Calculated properties

| Crystal | Space group | Case | Theory | Remark | Volume [Å³/atom] | experiment |
|---|---|---|---|---|---|---|
| Li3Mn4FeO8 | P-1 | - | PBE+U | - | 10 | - |
| ScRe2SiC | Cmcm | - | GGA-PBE | - | 15 | - |
| LaLuAl2O6 | P-3m1 | - | r²SCAN | - | 12 | - |
| YGa3N4 | R-3m | - | GGA-PBE | - | 11 | - |
| Li4PbSe2I2 | P4/mmm | - | PBE+D3 | - | 27 | - |
| Sb2SeTe2 | R3m | - | LDA | - | 29 | Sb2SeTe2 (R-3m): volume = 30.32 Å³/atom (302 K, diffraction) |
| TiNb5W2C4 | Pm | +0.8% uniaxial strain along [001] | GGA-PBEsol | - | 13 | - |
| Sc2InBi3 | P-6m2 | - | GGA-PBE | - | 30 | - |
| trigonal selenium | P3221 | - | r²SCAN | doubtful: it relaxed to a cell whose proportions differ from the given one's by over 8% | 29 | volume = 26.10 Å³/atom (diffraction) |
| SnGeS3Se | Ima2 | - | r²SCAN | - | 23 | - |
| Pb3Se2Te | C2/m | - | GFN1-xTB (tight binding) | - | 27 | - |
| YSc5N6 | Pmmm | -1.6% biaxial strain in the (001) plane | GGA-PBEsol | - | 11 | - |
| Mn6O | P-31m | +1.5% uniaxial strain along [0001] | GGA-PBE | - | 10 | - |
| ordered ZnS0.5Se0.5 | P3m1 | - | r²SCAN | - | 21 | - |
| Cr3FeO6 | R3 | -2% biaxial strain in the (0001) plane | GGA-PBE | - | 10 | - |
| PdNi3Ge2Si2 | Pm | +2.4% biaxial strain in the (100) plane | LDA | - | 13 | - |
| calcium zirconium oxide (CaZrO3) | P4mm | - | SevenNet-0 (machine-learned potential) | - | 15 | CaZrO3 (Pm-3m): volume = 12.99 Å³/atom (diffraction) |
| YScAlN3 | Imm2 | - | GGA-PBEsol | - | 11 | - |
| AlBN2 | Amm2 | at 2 GPa | rev-vdW-DF2 | - | 9 | - |
| WTiMo2S8 | P-6m2 | - | rev-vdW-DF2 | - | 18 | - |
| ferroferric oxide (Fe3O4) | F-43m | - | r²SCAN | - | 11 | volume = 10.56 Å³/atom (diffraction) |
| CoNi2Si6 | Immm | - | GGA-PBEsol | - | 13 | - |
| AlB2N3 | P3m1 | - | PBE+D3(BJ) | - | 9 | - |
| Na4PbO3 | Cc | - | r²SCAN | - | 17 | - |